First-principles data

[LDA] Ta4Cr3 (I4/mmm), on the lattice of Ta4Mo3: DOS within ~0.2 eV of E_F = 1.315 states/eV per atom
[r2SCAN] strontium aluminum tantalate (I4/m), on the lattice of Sr2AlBiO6 (remark: doubtful; without LO-TO splitting): top zone-centre optical mode = 806 cm⁻¹
[PBEsol] Li2O (Pnma), -0.5% uniaxial strain along [010]: strain energy E_s = 0.092 meV per atom, tension-positive uniaxial stress = -0.782 GPa
[LDA] Ca4H5F3 (P-43m): direction-averaged optical dielectric constant = 3.352, long-wavelength refractive index n_∞ averaged over polarisation directions = 1.831, optical birefringence (extraordinary minus ordinary) = 0.000
[LDA] CaBaSe2 (P6_3/mmc), on the lattice of BaCaS2 (remark: without LO-TO splitting): top zone-centre optical mode = 283 cm⁻¹
[r²SCAN+SOC] Y4ScInSb6 (Cm): volume per atom = 35.6 Å³/atom
[MACE-MPA-0+D3(BJ) (machine-learned potential)] Sn2HfS3Se3 (R3): volume per atom = 23.9 Å³/atom
[PBEsol] Zr3Hf2N4 (P-3m1): lowest Γ-point phonon frequency excluding acoustic modes (imaginary reported as negative) = 44.87 cm⁻¹
[HSE06] Ba6S5Te (C2/m), +4.5% shear strain between [001] and [010]: calculated band-gap energy = 2.76 eV
[PET-OMat-S (machine-learned potential)] Nb3Ti2N5 (P-6m2): C44 = 154.1 GPa, Poisson's ratio (Hill) = 0.233, polycrystalline longitudinal sound velocity = 8.800 km/s, polycrystalline transverse sound velocity = 5.191 km/s, Θ_D (elastic) = 778.6 K
[PBEsol] hcp cobalt, +2% uniaxial strain along [1-100], other dimensions held: lowest Γ-point phonon frequency excluding acoustic modes (imaginary reported as negative) = 158.0 cm⁻¹
[r2SCAN] BaSrZnAs2 (Cmc21): lowest Γ-point phonon frequency excluding acoustic modes (imaginary reported as negative) = 60.16 cm⁻¹
[HISS] GaPt2Zr2Sb (I-42d): calculated band-gap energy = 1.45 eV
[PBEsol] CuPdScY (F-43m) (remark: without LO-TO splitting): top zone-centre optical mode = 203 cm⁻¹
[PBEsol] Ba2GeSe4 (P2_1/m): ΔH_f = -1.37 eV per atom
[PBEsol] Zr4SnC2Se (P-6m2): lowest Γ-point phonon frequency excluding acoustic modes (imaginary reported as negative) = 75.93 cm⁻¹, phonon contribution to the basal-plane electrical resistivity at 300 K = 22.08 micro-ohm cm, EPC constant λ = 0.369, electronic MFP λ_e (T = 300 K) = 7.605 nm
[HSE06] Al2ZnCuAu2Hf2 (P-4m2): ΔH_f = -0.36 eV per atom
[PET-OMat-S (machine-learned potential)] InAgMg2Se4 (I-42m), +0.75% biaxial strain in the (100) plane (remark: without LO-TO splitting): top zone-centre optical mode = 265 cm⁻¹
[HISS+SOC] Ge6S2Se3Te (C2/m) (remark: doubtful: so small a gap may close between the k-points): calculated band-gap energy = 0.07 eV
[PBEsol] γ-titanium aluminide: ΔH_f = -0.41 eV per atom [expt.: formation enthalpy = -72.7 kJ/mol]
[PBEsol] Al2ZnSeTe3 (P1): volume per atom = 28.3 Å³/atom
[r²SCAN+rVV10] Sn2S2SeTe (P3m1): DOS within ~0.2 eV of E_F = 0.189 states/eV per atom
[HSEsol+SOC] Ni4Sr3BaSi4 (I4mm), at 4 GPa: calculated band-gap energy = 0.00 eV
[HSE06] AuMoTa2 (Fm-3m): incompressibility = 229 GPa